Q: What does DFT-PBEsol give for Pt3Ag5 (space group P4/mmm) (remark: doubtful)?
A: The average DOS within approximately ±0.2 eV of the Fermi level is 0.720 states/eV per atom.

Task: estimate the PBEsol+SOC result for Mn₂Fe₅Pd₃ (space group P2/m) (remark: doubtful).
Answer: average DOS within approximately ±0.2 eV of the Fermi level 0.952 states/eV per atom, maximum local spin moment 2.801 Bohr magnetons and largest absolute orbital contribution to an atom's magnetic moment 0.055 Bohr magnetons

Q: What does rSCAN give for hexagonal Ni2In (space group P63/mmc)?
A: The average DOS within approximately ±0.2 eV of the Fermi level is 0.651 states/eV per atom.

Q: What does DFT-PBEsol give for Ga3TiSn2N2 (space group P3m1)?
A: The average DOS within approximately ±0.2 eV of the Fermi level is 0.343 states/eV per atom.

Task: estimate the DFT (LDA) result for MoSiC2 (space group P-4m2) (at 5 GPa).
Answer: average DOS within approximately ±0.2 eV of the Fermi level 0.673 states/eV per atom and average Fermi velocity 3.926 10⁵ m/s

Task: estimate the r²SCAN+rVV10 result for Zr₃TiNb₂Ge₄ (space group Amm2).
Answer: average DOS within approximately ±0.2 eV of the Fermi level 0.436 states/eV per atom

Task: estimate the DFT (LDA) result for double perovskite Sr₂CoWO₆ (space group I4/m).
Answer: average DOS within approximately ±0.2 eV of the Fermi level 0.485 states/eV per atom, degree of spin polarisation around E_F -97.54 % and maximum local spin moment 2.518 Bohr magnetons
In the lab, Sr2CoWO6 (P21/c) shows an ordered moment of 2.35 μB (powder, for Co, 4 K, neutron diffraction).

Task: estimate the DFT-PBEsol result for MnIn2SnO6 (space group R3) (+3% biaxial strain in the (10-10) plane, other dimensions held).
Answer: average DOS within approximately ±0.2 eV of the Fermi level 0.221 states/eV per atom, degree of spin polarisation around E_F 94.33 %, maximum local spin moment 4.396 Bohr magnetons, energy difference ΔE with respect to the unstrained lattice 21.03 meV atom⁻¹ and average in-plane normal stress (+ tensile, − compressive) 8.941 GPa

Task: estimate the DFT (r2SCAN) result for Zr₂WGe₆ (space group C222).
Answer: average DOS within approximately ±0.2 eV of the Fermi level 0.245 states/eV per atom, polycrystalline shear modulus in the Voigt-Reuss-Hill approximation 104.3 GPa, polycrystalline Young's modulus (Hill) 250.3 GPa, Hill-averaged Poisson ratio 0.200, polycrystalline longitudinal elastic wave velocity v_l 5.641 km s⁻¹ and shear sound speed (polycrystalline) 3.456 km s⁻¹

Task: estimate the DFT-PBEsol result for ZrSc₂Pt₃Hg₃ (space group Amm2) (constrained to the ZrSc₂Pt₃Zn₃ lattice).
Answer: average DOS within approximately ±0.2 eV of the Fermi level 0.663 states/eV per atom

Q: What does hybrid DFT (HSE06) give for TaTiMoPd (space group P4mm)?
A: The average DOS within approximately ±0.2 eV of the Fermi level is 0.486 states/eV per atom and the average Fermi velocity is 5.064 10⁵ m/s.

Q: What does LDA (VWN) give for Ti₂IrPtCu₂Al₂ (space group P4̄m2)?
A: The average DOS within approximately ±0.2 eV of the Fermi level is 0.638 states/eV per atom.

Task: estimate the WC result for FeRhCo₂ (space group P4/mmm).
Answer: average DOS within approximately ±0.2 eV of the Fermi level 1.346 states/eV per atom, average Fermi velocity 2.772 10⁵ m/s, degree of spin polarisation around E_F -32.72 % and maximum local spin moment 2.716 Bohr magnetons

Q: What does hybrid DFT (HSE06) give for CoIr (space group P3m1)?
A: The average DOS within approximately ±0.2 eV of the Fermi level is 0.342 states/eV per atom, the degree of spin polarisation around E_F is 22.19 % and the maximum local spin moment is 2.193 Bohr magnetons.

Task: estimate the r²SCAN+D3(BJ) result for SbS₂H (space group R3m).
Answer: average DOS within approximately ±0.2 eV of the Fermi level 0.622 states/eV per atom and average Fermi velocity 4.390 10⁵ m/s

Q: What does DFT-PBEsol give for La₂FeIr₄Sn₃ (space group P4̄m2)?
A: The average DOS within approximately ±0.2 eV of the Fermi level is 0.720 states/eV per atom, the degree of spin polarisation around E_F is -28.67 %, the polycrystalline shear modulus in the Voigt-Reuss-Hill approximation is 37.32 GPa, the polycrystalline Young's modulus (Hill) is 102.9 GPa, the C11 is 181.6 GPa and the C12 is 109.0 GPa.

Task: estimate the rev-vdW-DF2 result for Hf₃Pd₂Al₃ (space group P6̄2m).
Answer: average DOS within approximately ±0.2 eV of the Fermi level 0.574 states/eV per atom

Task: estimate the DFT (r2SCAN) result for Nb2Co3Sn2 (space group R3m).
Answer: average DOS within approximately ±0.2 eV of the Fermi level 0.333 states/eV per atom, degree of spin polarisation around E_F 91.03 % and maximum local spin moment 1.468 Bohr magnetons

Task: estimate the DFT (LDA) result for ZrS (space group F4̄3m).
Answer: average DOS within approximately ±0.2 eV of the Fermi level 1.035 states/eV per atom, average Fermi velocity 3.404 10⁵ m/s and energy difference ΔE with respect to the P4/nmm phase 612.3 meV atom⁻¹

Q: What does DFT (r2SCAN) give for Ni2Fe (space group P2/m)?
A: The average DOS within approximately ±0.2 eV of the Fermi level is 0.751 states/eV per atom, the degree of spin polarisation around E_F is -64.64 % and the maximum local spin moment is 2.936 Bohr magnetons.

Task: estimate the DFT-PBEsol result for Mn2RuAuSb2 (space group P-4m2) (+1% uniaxial strain along [110]).
Answer: average DOS within approximately ±0.2 eV of the Fermi level 0.507 states/eV per atom, degree of spin polarisation around E_F 55.43 %, maximum local spin moment 3.586 Bohr magnetons, energy difference ΔE with respect to the unstrained lattice 0.336 meV atom⁻¹ and uniaxial stress (tension positive) 0.582 GPa

Q: What does DFT (LDA) give for Mo₂ReS₄Se₂ (space group Cm) (remark: doubtful: the average over energy may be far from the value at the Fermi level itself, and can even change the other way)?
A: The average DOS within approximately ±0.2 eV of the Fermi level is 0.571 states/eV per atom.

Q: What does DFT (LDA) give for FePd₂Ni (space group P2/m)?
A: The average DOS within approximately ±0.2 eV of the Fermi level is 0.983 states/eV per atom, the average Fermi velocity is 2.997 10⁵ m/s, the degree of spin polarisation around E_F is -69.85 % and the maximum local spin moment is 2.924 Bohr magnetons.

Q: What does WC give for V3Al (space group Pm-3n) (remark: doubtful: the cell's symmetry or starting geometry may have kept it from a lower structure)?
A: The average DOS within approximately ±0.2 eV of the Fermi level is 1.976 states/eV per atom.